At the hybrid DFT (HSE06) level, NiCu3Al2 (P-3m1) shows a minimum optical phonon frequency ω_min at the Γ point (imaginary modes negative) of 68.19 cm⁻¹.
At the DFT-PBEsol level, Li2InAlS4 (I-42m) shows a V/N of 21 Å^3/atom.
At the DFT-PBEsol level, CaZnSSe (Pmm2) shows a calculated minimum vertical band gap of 1.678 eV.
At the DFT (r2SCAN) level, GaTaO4 (Cmmm) shows a minimum optical phonon frequency ω_min at the Γ point (imaginary modes negative) of 89.95 cm⁻¹.
At the SevenNet-0 (machine-learned potential) level, CuSc2O (R3m) (-1.5% (0001) biaxial strain) (remark: without LO-TO splitting) shows a highest phonon wavenumber at q = 0 (without LO–TO splitting) of 383 cm⁻¹.
At the ωB97X level, InAl2N3 (P-3m1) (at 1.5 GPa) shows a calculated minimum vertical band gap of 9.177 eV.
According to rVV10, BSeCl (Amm2) (+1% strain applied along the [010] axis) (remark: without LO-TO splitting) has a highest phonon wavenumber at q = 0 (without LO–TO splitting) of 944 cm⁻¹.
At the DFT (r2SCAN) level, AgMnInSe3 (P1) shows a G_Hill of 13.61 GPa, a Young's modulus E in the Hill approximation of 37.49 GPa, a maximum phonon frequency at Γ (simulation cell) of 231.2 cm⁻¹, a max. atomic spin moment ms of 4.381 μ_B, a Hill-averaged Poisson ratio of 0.377 and a longitudinal sound speed in the polycrystalline material of 3.618 km s⁻¹.
According to MS0, OsIr7 (Fm-3m) has a density of states N(E) averaged over approximately EF ± 0.2 eV of 0.787 states/eV per atom.
According to r2SCAN+D3(BJ)-ATM, Ba3MoO6 (C2/m) (+0.75% (001) biaxial strain) has an average ε∞ of 4.460 and an orientationally averaged refractive index in the long-wavelength limit of 2.112.
According to PET-MAD-S 1.6 (machine-learned potential), Hg2SnGeAs3P (P1) has a heat of formation of 0.0 eV per atom.
According to DFT (r2SCAN), ScTaO4 (I-4m2) (-1.5% strain applied along the [001] axis) has a unit-cell edge length a of 3.948 angstrom, a cell length c of 10.12 angstrom, a calculated density of 6.104 g/cm3, an avg. NN distance rNN of 1.991 angstrom, a d_min(Sc–first shell) of 2.053 angstrom and a first-shell Sc bond distance (max.) of 2.224 angstrom.
According to SevenNet-0 (machine-learned potential), LaIr2B2N (I4/mmm) (+0.8% strain applied along the [001] axis) has a V/N of 13 Å^3/atom.
At the DFT-PBEsol level, Rb2LiInF6 (Fm-3m) shows a V/N of 15 Å^3/atom.
At the DFT-PBEsol level, B2 CoSi (remark: without LO-TO splitting) shows a highest phonon wavenumber at q = 0 (without LO–TO splitting) of 282 cm⁻¹. Experiment gives CoSi (P213) a highest zone-centre phonon of 420 cm⁻¹ (single crystal, infrared reflectivity).
At the DFT (r2SCAN) level, In3GaAsSb3 (R3m) shows a V/N of 32 Å^3/atom.
According to r2SCAN+rVV10, CsRbNiO2 (Cmcm) has a heat of formation of -1.3 eV per atom.
At the DFT-PBEsol level, Sc2ZnO4 (R3m) shows a heat of formation of -2.9 eV per atom.
According to RS-DDH, Rb2ZrCl4Br2 (I4/mmm) has a calculated band gap of 5.7 eV. In experiments on Rb2ZrCl4Br2 (alloy, Fm-3m), the optical gap is 3.78 eV (optical band gap).
At the PET-OMat-S (machine-learned potential) level, Ag2GeSTe2 (Cmc21) shows a V/N of 29 Å^3/atom.
According to GLLB-SC, zinc-blende BP (-3.6% axial strain along [001] at fixed cross-section) has a calculated minimum vertical band gap of 3.545 eV. In the lab, BP (F-43m) shows a smallest direct gap of 4.25 eV (film, photo- and electroreflectance).
At the DFT-PBEsol level, K2Li2TiSe4 (C2/m) shows a θD from elastic constants of 280.6 K.
At the HSEsol level, HfPt2 (I4/mmm) shows a calculated band gap of 0.0 eV.
According to DFT (r2SCAN), Ca2AuGa3 (Cm) (-0.8% uniaxial strain along [001]) has a density of states N(E) averaged over approximately EF ± 0.2 eV of 0.377 states/eV per atom, a strain energy Es of 0.263 meV/atom and an axial stress under uniaxial loading (tensile positive) of -0.662 GPa.